Simulation summary

Compound; Symmetry; Case; Method; Remark; Result; observed
TiTaNb2N4; P4mm; on the lattice of HfTaNb2N4; DFT (PBE); -; average DOS within approximately ±0.2 eV of the Fermi level 0.475 states/eV per atom; -
NbCo2Ga; P4/mmm; -; DFT (r2SCAN); -; "average DOS within approximately ±0.2 eV of the Fermi level 0.641 states/eV per atom; mean magnitude of the group velocity on the Fermi surface 4.275 10⁵ m/s"; -
rock-salt LaTe; Fm-3m; at 3 GPa; DFT (PBEsol); -; "average DOS within approximately ±0.2 eV of the Fermi level 0.645 states/eV per atom; mean magnitude of the group velocity on the Fermi surface 6.814 10⁵ m/s; polarization-averaged intraband plasma energy 5.162 eV; directionally averaged resistivity–mean free path product 13.29 10⁻¹⁶ Ω m²"; -
H-phase AlNTi2; -; +1% biaxial strain in (0001), no Poisson relaxation; DFT (PBEsol); -; "average DOS within approximately ±0.2 eV of the Fermi level 0.473 states/eV per atom; elastic strain energy 3.151 meV/atom; average of the two in-plane principal stresses (tension taken as positive) 3.856 GPa"; -
CHfN2Ti2; I4/mmm, tetragonal; -; DFT (r2SCAN); -; "average DOS within approximately ±0.2 eV of the Fermi level 0.367 states/eV per atom; Hill shear modulus 197.2 GPa; Young's modulus E in the Hill approximation 475.5 GPa; elastic modulus C11 499.5 GPa; elastic modulus C12 154.1 GPa; elastic modulus C13 126.8 GPa"; -
α-Ga; -; 20 GPa; DFT (PBEsol); -; "average DOS within approximately ±0.2 eV of the Fermi level 0.140 states/eV per atom; polarization-averaged intraband plasma energy 5.944 eV; directionally averaged resistivity–mean free path product 17.90 10⁻¹⁶ Ω m²"; -
InTe; Fm-3m; -; PW91; -; "average DOS within approximately ±0.2 eV of the Fermi level 0.457 states/eV per atom; mean magnitude of the group velocity on the Fermi surface 10.08 10⁵ m/s"; -
Ti; P6/mmm, hexagonal; 12 GPa; DFT (r2SCAN); -; "average DOS within approximately ±0.2 eV of the Fermi level 0.799 states/eV per atom; mean magnitude of the group velocity on the Fermi surface 2.451 10⁵ m/s; polarization-averaged intraband plasma energy 3.508 eV; basal-plane Drude plasma energy ħω_p 3.476 eV; Drude plasma energy ħω_p along the c axis 3.570 eV; directionally averaged resistivity–mean free path product 13.24 10⁻¹⁶ Ω m²"; Ti (P63/mmc) at ambient pressure: plasma energy 2.52 eV (Drude fit by eye to infrared optical constants)
B2CLaPt2; I4/mmm, tetragonal; -; BLYP; -; average DOS within approximately ±0.2 eV of the Fermi level 0.403 states/eV per atom; -
Al2RuTa; I4/mmm, tetragonal; -; TPSS; -; "average DOS within approximately ±0.2 eV of the Fermi level 0.890 states/eV per atom; mean magnitude of the group velocity on the Fermi surface 4.429 10⁵ m/s; polarization-averaged intraband plasma energy 5.965 eV; basal-plane Drude plasma energy ħω_p 5.852 eV; Drude plasma energy ħω_p along the c axis 6.186 eV; directionally averaged resistivity–mean free path product 7.055 10⁻¹⁶ Ω m²"; -
B11 CuTi; -; 4.5 GPa; DFT (LDA); -; "average DOS within approximately ±0.2 eV of the Fermi level 0.583 states/eV per atom; mean magnitude of the group velocity on the Fermi surface 3.948 10⁵ m/s"; -
Pd; -; (001)-plane biaxial strain: -3%; DFT (PBE); -; "average DOS within approximately ±0.2 eV of the Fermi level 2.110 states/eV per atom; mean magnitude of the group velocity on the Fermi surface 2.912 10⁵ m/s; polarization-averaged intraband plasma energy 7.238 eV; basal-plane Drude plasma energy ħω_p 7.341 eV; Drude plasma energy ħω_p along the c axis 7.027 eV; directionally averaged resistivity–mean free path product 4.176 10⁻¹⁶ Ω m²"; unstrained Pd (Fm-3m): plasma energy 5.46 eV (Drude fit by eye to infrared optical constants), plasma energy 5.5 eV, plasma energy 6.5 eV (crystalline, Drude fit)
B1 CdO; -; -; PBE+D3; -; average DOS within approximately ±0.2 eV of the Fermi level 0.040 states/eV per atom; -
B2 ScRu; Pm-3m; +0.5% biaxial strain in the (001) plane; PBEsol+SOC; -; "average DOS within approximately ±0.2 eV of the Fermi level 0.918 states/eV per atom; mean magnitude of the group velocity on the Fermi surface 5.128 10⁵ m/s"; -
AuIn2; Fm-3m, cubic; -; LAK; -; "average DOS within approximately ±0.2 eV of the Fermi level 0.300 states/eV per atom; mean magnitude of the group velocity on the Fermi surface 12.65 10⁵ m/s"; -
In3Rh; Pm-3m, cubic; -; WC; doubtful; average DOS within approximately ±0.2 eV of the Fermi level 0.665 states/eV per atom; -
AlCo2Ta; P4/mmm, tetragonal; -; DFT (LDA); -; "average DOS within approximately ±0.2 eV of the Fermi level 0.696 states/eV per atom; mean magnitude of the group velocity on the Fermi surface 3.794 10⁵ m/s"; -
antiperovskite CdNNi3; -; -; DFT (r2SCAN); -; "average DOS within approximately ±0.2 eV of the Fermi level 0.573 states/eV per atom; polarization-averaged intraband plasma energy 3.585 eV; directionally averaged resistivity–mean free path product 13.60 10⁻¹⁶ Ω m²"; -
NiGa2; P-3m1; on the lattice of NiAl2; DFT (r2SCAN); -; average DOS within approximately ±0.2 eV of the Fermi level 0.380 states/eV per atom; -
CaSb2Zn2; P-3m1, trigonal; -; DFT (LDA); -; average DOS within approximately ±0.2 eV of the Fermi level 0.045 states/eV per atom; -
Pt; -; 5 GPa; DFT (r2SCAN); -; "average DOS within approximately ±0.2 eV of the Fermi level 1.693 states/eV per atom; mean magnitude of the group velocity on the Fermi surface 4.499 10⁵ m/s; polarization-averaged intraband plasma energy 9.019 eV; directionally averaged resistivity–mean free path product 3.553 10⁻¹⁶ Ω m²"; Pt (fcc, Fm-3m) at ambient pressure: plasma energy 5.15 eV (optical)
HfZrB2; P4/mmm; -; optB88-vdW; -; "average DOS within approximately ±0.2 eV of the Fermi level 0.578 states/eV per atom; mean magnitude of the group velocity on the Fermi surface 6.406 10⁵ m/s"; -
vacancy-ordered double perovskite Cl6Cs2W; -; -; DFT (PBEsol); -; "average DOS within approximately ±0.2 eV of the Fermi level 1.357 states/eV per atom; Hill shear modulus 6.40 GPa; Young's modulus E in the Hill approximation 16.38 GPa; elastic modulus C11 18.97 GPa; elastic modulus C12 9.15 GPa; elastic modulus C44 7.63 GPa"; -
ordered Sb0.5PAs0.5Al; P3m1, trigonal; -; rSCAN; -; average DOS within approximately ±0.2 eV of the Fermi level 0.235 states/eV per atom; -
NiZn3; P4/mmm, tetragonal; -; DFT (PBEsol); -; "average DOS within approximately ±0.2 eV of the Fermi level 0.364 states/eV per atom; mean magnitude of the group velocity on the Fermi surface 6.597 10⁵ m/s; polarization-averaged intraband plasma energy 7.307 eV; basal-plane Drude plasma energy ħω_p 7.142 eV; Drude plasma energy ħω_p along the c axis 7.625 eV; directionally averaged resistivity–mean free path product 8.267 10⁻¹⁶ Ω m²"; -
C15 TaV2; Fd-3m; -; DFT (r2SCAN); -; "average DOS within approximately ±0.2 eV of the Fermi level 1.303 states/eV per atom; polarization-averaged intraband plasma energy 3.233 eV; directionally averaged resistivity–mean free path product 8.677 10⁻¹⁶ Ω m²"; -
N2NbTi; P-6m2, hexagonal; in the TiMoN2 lattice; WC; -; "average DOS within approximately ±0.2 eV of the Fermi level 0.581 states/eV per atom; mean magnitude of the group velocity on the Fermi surface 2.592 10⁵ m/s"; -
NiRu; P-3m1, trigonal; -; DFT (LDA); -; "average DOS within approximately ±0.2 eV of the Fermi level 1.464 states/eV per atom; mean magnitude of the group velocity on the Fermi surface 2.748 10⁵ m/s"; -
CaSn; Cmcm, orthorhombic; -; revPBE; -; average DOS within approximately ±0.2 eV of the Fermi level 0.496 states/eV per atom; -
TiWRuIr; P4mm; on the lattice of TiWRuCu; DFT (LDA); -; "average DOS within approximately ±0.2 eV of the Fermi level 1.058 states/eV per atom; mean magnitude of the group velocity on the Fermi surface 2.776 10⁵ m/s"; -
AuCd; P63/mmc, hexagonal; -; DFT (r2SCAN); -; "average DOS within approximately ±0.2 eV of the Fermi level 0.254 states/eV per atom; mean magnitude of the group velocity on the Fermi surface 11.74 10⁵ m/s"; -
fluorite-type PtSn2; Fm-3m; +1.5% uniaxial strain along [111]; DFT (PBEsol); -; "average DOS within approximately ±0.2 eV of the Fermi level 0.349 states/eV per atom; mean magnitude of the group velocity on the Fermi surface 8.733 10⁵ m/s; polarization-averaged intraband plasma energy 5.890 eV; basal-plane Drude plasma energy ħω_p 5.866 eV; Drude plasma energy ħω_p along the c axis 5.936 eV; directionally averaged resistivity–mean free path product 13.72 10⁻¹⁶ Ω m²"; -